WSTe, ultrathin sheet, two layers, parallel, S over W | hybrid DFT (HSE06) (remark: doubtful) | ionization energy: 3.48 eV
SnSb₂Te₄, ultrathin sheet | PET-MAD-S 1.6 (machine-learned potential) (remark: doubtful: it includes the strain energy of another functional's geometry) | heat of formation: -0.17 eV per atom
Cd₂ZnMgTe₄ (space group P4̄m2), 1 + 1 superlattice | PET-MAD-S 1.6 (machine-learned potential) | Voigt–Reuss–Hill shear modulus: 15.26 GPa | polycrystalline Young's modulus (Hill): 40.55 GPa | elastic stiffness coefficient c11: 63.78 GPa | elastic stiffness coefficient c12: 20.47 GPa | elastic stiffness coefficient c13: 33.23 GPa | elastic stiffness coefficient c33: 53.84 GPa
NaLiZn3Te4 (space group F-43m), 2 + 2 superlattice | DFT (LDA) | directionally averaged hole effective mass (harmonic mean): 0.248 m0
PtPdGe₂ (space group P2₁/c), 2 + 2 superlattice | MACE-MPA-0 (machine-learned potential) | incompressibility: 128 GPa
GeCAs₂O (space group Cc) | DFT-PBEsol | mean shortest distance from C to any other atom: 1.363 Å
AgAl (space group Pmma), 3 + 3 superlattice | DFT-PBEsol | average volume per atom: 16.3 Å³ per atom [measured: AgAl (R-3m): volume = 17.18 Å³/atom (diffraction)]
PdRu (space group R3̄m), 1 + 1 superlattice | DFT-PBE | average volume per atom: 14.4 Å³ per atom
wurtzite GaP (space group P6₃mc) | DFT (LDA) | electron effective mass: 0.17 m0 [measured: GaP (F-43m): electron mass = 0.25 m_e (n-type, cyclotron mass, B along [100], pulsed-field cyclotron resonance)]
MoSiC₂ (space group P6₃mc) | PET-OMat-S (machine-learned potential) | elastic stiffness coefficient c44: 56.22 GPa | largest normal-mode wavenumber at the simulation cell's Brillouin-zone center: 781.8 1/cm
GaBiSb2Se6 (space group P1), 2 + 2 superlattice | DFT-PBE | mean Ga–neighbor distance (3 nearest neighbors): 2.441 Å
AlPS2Se2 (space group P-4) | PBE+D3(BJ) | heat of formation: -0.50 eV per atom